Computed values

With hybrid DFT (HSE06), we obtain for CsKH2Br4 (I422) a cell volume per atom of 33 Å^3/atom.
Calculations on inverse perovskite Ti3InN (+1.2% equibiaxial strain in (111)) with mBEEF yield a cell volume per atom of 15 Å^3/atom.
With hybrid DFT (HSE06), we obtain for tetragonal Ni6CoSi7 (P4/mmm) (-0.5% equibiaxial strain in (100)) a cell volume per atom of 11 Å^3/atom.
Calculations on monoclinic Y3ScGeBiS2 (Pm) with HSE03 yield a cell volume per atom of 24 Å^3/atom.
Calculations on CoNi4Cu3 (P2/m) (+2% biaxial strain in the (001) plane) with PET-OMat-S (machine-learned potential) yield a cell volume per atom of 11 Å^3/atom.
With DFT (PBEsol), we obtain for orthorhombic Li3NbS2Se2 (Cmm2) a cell volume per atom of 28 Å^3/atom.
With EAM (force field), we obtain for HfGa2-type TiAl2 a cell volume per atom of 17 Å^3/atom. In experiments on TiAl2 (Cmmm), the volume is 16.09 Å³/atom (diffraction).
Calculations on hexagonal FeSi (P6/mmm) with DFT-LDA yield a cell volume per atom of 12 Å^3/atom.
Calculations on TaTiCo3Cu (R3m) (+0.8% uniaxial strain along [0001]) with hybrid DFT (HSE06) yield a cell volume per atom of 12 Å^3/atom.
Calculations on rhombohedral Sr2PtAl (R3m) (-1.2% equibiaxial strain in (0001)) with hybrid DFT (HSE06) yield a cell volume per atom of 34 Å^3/atom.
With r2SCAN+rVV10, we obtain for monoclinic C8H7Cl4N2O2 (P21/m) (under 3 GPa) a cell volume per atom of 10 Å^3/atom. As measured, C8H7Cl4N2O2 (P21/m) at ambient pressure has a volume of 11.99 Å³/atom (100 K, diffraction).
With hybrid DFT (HSE06), we obtain for chalcopyrite CdSnP2 (I-42d) (-1.5% biaxial strain in the (001) plane) a cell volume per atom of 25 Å^3/atom.
With DFT (PBEsol), we obtain for rhombohedral GeSi8C (R3m) (uniaxial strain ∥ [11-20]: -3%) a cell volume per atom of 18 Å^3/atom.
With DFT (r2SCAN), we obtain for orthorhombic SnGe3Si6 (Imm2) a cell volume per atom of 22 Å^3/atom.
Calculations on orthorhombic HfZrNi2Au (Cmmm) (-1% equibiaxial strain in (001)) with DFT (PBEsol) yield a cell volume per atom of 16 Å^3/atom.
Calculations on tetragonal Mo6CoMn2Ni3 (P4mm) with DFT (PBEsol) yield a cell volume per atom of 13 Å^3/atom.
With GFN1-xTB (tight binding), we obtain for orthorhombic AlB4As3P2 (Fmm2) (remark: doubtful: it relaxed to a cell whose proportions differ from the given one's by over 8%) a cell volume per atom of 18 Å^3/atom.
With mBEEF, we obtain for tetragonal HfNbO4 (P-421m) a cell volume per atom of 12 Å^3/atom.
Calculations on rhombohedral Cd7ZnS7Se (R3m) with DFT (PBEsol) yield a cell volume per atom of 25 Å^3/atom.
With DFT (r2SCAN), we obtain for tetragonal Mn4NiIr3 (I4/mmm) a cell volume per atom of 14 Å^3/atom.
With hybrid DFT (HSE06), we obtain for tetragonal NbAu4 (I4/mmm) a cell volume per atom of 17 Å^3/atom.
With DFT-LDA, we obtain for monoclinic C2H6Zn (P21/c) (under 4 GPa) a cell volume per atom of 7 Å^3/atom.
Calculations on MnRh2Cd4 (P4/mmm) with SevenNet-l3i5 (machine-learned potential) yield a cell volume per atom of 19 Å^3/atom.
Calculations on monoclinic Ba2Zn2Se3S (C2/m) with PET-OMat-S+D3(BJ) (machine-learned potential) yield a cell volume per atom of 34 Å^3/atom.